First-principles data

Task: estimate the MACE-MPA-0 (machine-learned potential) result for CrMo2Fe6Si3 in Immm.
Answer: elastic-constant Debye temperature T_D 457.4 K

Q: What does PBEsol give for Mo2TaTi in F-43m, No. 216?
A: The elastic-constant Debye temperature T_D is 333.1 K.

Task: estimate the PBEsol result for indium monoselenide in Pnnm, No. 58.
Answer: elastic-constant Debye temperature T_D 195.8 K
In experiments on InSe (hexagonal), the Debye temperature is 190 K.

Q: What does PBEsol give for MoNb2W in P4/mmm, No. 123?
A: The elastic-constant Debye temperature T_D is 355.9 K.

Q: What does PBEsol give for NaRhS2 in P-3m1, No. 164?
A: The elastic-constant Debye temperature T_D is 367.6 K.

Task: estimate the optB88-vdW result for AgTlSnCl6 in P312.
Answer: elastic-constant Debye temperature T_D 112.0 K

Q: What does PBEsol give for AsBr6Li2Na in R-3, No. 148?
A: The elastic-constant Debye temperature T_D is 171.5 K.

Q: What does r²SCAN give for Ag2STe in Cmc21, No. 36?
A: The elastic-constant Debye temperature T_D is 141.9 K.

Task: estimate the PBEsol result for AgS2Sc in P-3m1, No. 164.
Answer: elastic-constant Debye temperature T_D 283.5 K

Task: estimate the PBEsol result for GaLa2Ni in R3m, No. 160.
Answer: elastic-constant Debye temperature T_D 216.1 K

Task: estimate the PBEsol result for La2SnTe in R-3m.
Answer: elastic-constant Debye temperature T_D 202.4 K

Q: What does r²SCAN give for Cd2MgS2Se in Imm2, No. 44?
A: The elastic-constant Debye temperature T_D is 230.4 K.

Task: estimate the PBEsol result for Al2B4N3P3 in C222, No. 21.
Answer: elastic-constant Debye temperature T_D 913.2 K

Q: What does PBEsol give for Cs2I4InLi in P2/m, No. 10?
A: The elastic-constant Debye temperature T_D is 108.0 K.

Q: What does PBEsol give for Ca2Rh in I4/mmm, No. 139?
A: The elastic-constant Debye temperature T_D is 231.3 K.

Q: What does vdW-DF3-opt2 give for CsRbNaIrCl6 in F-43m?
A: The elastic-constant Debye temperature T_D is 214.2 K.

Q: What does MACE-MPA-0 (machine-learned potential) give for B2Ga2LuY3 in Cm, No. 8?
A: The elastic-constant Debye temperature T_D is 314.8 K.

Task: estimate the PBEsol result for AlGaIn2N4 in I-4, No. 82.
Answer: elastic-constant Debye temperature T_D 507.5 K

Q: What does PBEsol give for AsCaLaTe in R3m, No. 160?
A: The elastic-constant Debye temperature T_D is 257.7 K.

Task: estimate the BEEF-vdW result for BaLa3 in P4/mmm, No. 123.
Answer: elastic-constant Debye temperature T_D 135.9 K

Task: estimate the HSE06 result for N2TaY in R-3m, No. 166.
Answer: elastic-constant Debye temperature T_D 565.8 K

Task: estimate the PBEsol result for lutetium tantalate in Cmcm, No. 63.
Answer: elastic-constant Debye temperature T_D 282.5 K

Task: estimate the PBEsol result for GeIr in R-3m, No. 166.
Answer: elastic-constant Debye temperature T_D 191.7 K
Experimentally, GeIr (orthorhombic MnP-type, Pnma) has a Debye temperature of 158 K (ceramic, calorimetric, low-temperature specific heat fit below 6 K).

Q: What does PBEsol give for CuGe2Sb3 in Imm2, No. 44?
A: The elastic-constant Debye temperature T_D is 228.7 K.